Calculated properties

| Compound | Symmetry | System | experiment | Functional | Remark | Result |
|---|---|---|---|---|---|---|
| indium(II) sulfide | Pnnm | Ir incorporated on the S sublattice (Ir_S), substituted fraction x = 1/16 | - | r2SCAN | - | cell length a 4.405 angstrom; lattice constant b 10.74 angstrom; unit-cell parameter c 3.952 angstrom; average distance from the impurity site to the 3 nearest atoms 2.669 angstrom; relative variation of the volume per atom -5.983 % |
| Ga3Ge2Y3Zn | P-62m | - | - | PET-OMAD-S (machine-learned potential) | - | incompressibility 74 GPa |
| MoS8SnZr2 | C2/m | neutral Sn-on-Zr antisite (Sn_Zr), 24-site supercell | - | LDA | - | DOS within ~0.4 eV of EF 0.388 states/eV per atom |
| platinum dinitride | - | (001) thin film, with a thickness of about 12 Å | - | PBEsol | - | electron work function 5.0 eV |
| AgFrS(010) surface | Cmcm | 13.7 Å thick film | - | r²SCAN+SOC | doubtful: it includes the strain energy of another functional's geometry | γ_surf 0.3 J/m² |
| zinc indium selenide | P-42m | - | ZnIn2Se4 (I-4): electronic permittivity 6.84 (film, nanostructure, transmittance and reflectance) | PBEsol | doubtful | average high-frequency dielectric constant 8.375; isotropically averaged refractive index n(λ → ∞) 2.894 |
| TiV2Sn | P42/mmc | neutral Ti vacancy, 32-atom cell, from the pure elements | - | OFR2 | doubtful: it includes the strain energy of another functional's geometry | E_f 1.3 eV |
| AlIrLa | - | (010) thin film, slab thickness of about 8 Å, indexed in the ordered cell, Al atoms nearest the surface replaced with In | - | HSE06 | - | electron work function 3.4 eV |
| CoPt4 | - | (10-11) thin film, thickness ≈ 7 Å, indexed as {733} in the underlying cubic cell | - | vdW-DF-cx | - | electron work function 5.5 eV |
| InLaNi2 | Pmma | Hg incorporated on the In sublattice (Hg_In), substituted fraction x = 1/8 | - | r2SCAN | - | DOS within ~0.4 eV of EF 0.655 states/eV per atom |
| La2O6VZn(11-20) surface | R-3 | 5.6 Å thick film | - | r2SCAN | doubtful: the result may have an error that comes from the set-up or the analysis | maximum spin magnetic moment on a single atom 0.764 μ_B |
| hafnium disilicide | C2/c | Be incorporated on the Si sublattice (Be_Si) (next to 4 Hf and 4 Si), substituted fraction x = 1/20 | - | LAK | - | DOS within ~0.4 eV of EF 0.183 states/eV per atom |
| KOsOBr4 | C2/m | - | - | r²SCAN+D3(BJ) | - | magnetization M 0.1 Bohr magnetons per atom |
| CuGa4Pt3Y2 | P-4m2 | neutral Pt-on-Ga antisite (Pt_Ga) (site 3 of 3), pure-element reservoirs, 30-atom supercell | - | BEEF-vdW | doubtful: it includes the strain energy of another functional's geometry | E_f 0.5 eV |
| GaSeZr3 | Cmcm | - | - | HSE12s | - | atomic volume 21 Å³/atom |
| ordered Mg0.5Zn0.5Zr2(110) surface | P4/mmm | 8.9 Å thick film | - | PBEsol | - | electron work function 3.8 eV |
| Al4TeS3Se2 | Cm | - | - | PET-MAD-S 1.6 (machine-learned potential) | - | incompressibility 30 GPa |
| CuFe2Ni3(110) surface | P4/mmm | 3.5 Å thick film | - | PBEsol+SOC | - | magnetization M 1.3 Bohr magnetons per atom |
| SrIrRhO6 | P312 | - | - | r2SCAN | - | magnetization M 0.2 Bohr magnetons per atom |
| Al2O7Si2(010) surface | C2/m | 8.1 Å thick film | - | PBEsol | - | electron affinity (EA) 3.1 eV |
| AgIrMoW | - | (001) thin film, thickness t ≈ 10 Å (ordered-cell indices) | - | rev-vdW-DF2 | - | DOS within ~0.2 eV of EF 1.005 states/eV per atom |
| In4Ga2PAs5 | Pmm2 | neutral As vacancy (site 2 of 5), 24-atom cell, from the pure elements | - | PBEsol | - | E_f 2.4 eV |
| Ag2BaBiP | P4/nmm | Mg incorporated on the Ag sublattice (Mg_Ag) (4-fold site), substituted fraction x = 1/16 | - | mBEEF | - | DOS within ~0.4 eV of EF 0.207 states/eV per atom |
| AsInSeZn(11-20) surface | R3m | 12.5 Å thick film | - | r²SCAN+SOC | doubtful: it includes the strain energy of another functional's geometry | γ_surf 0.5 J/m² |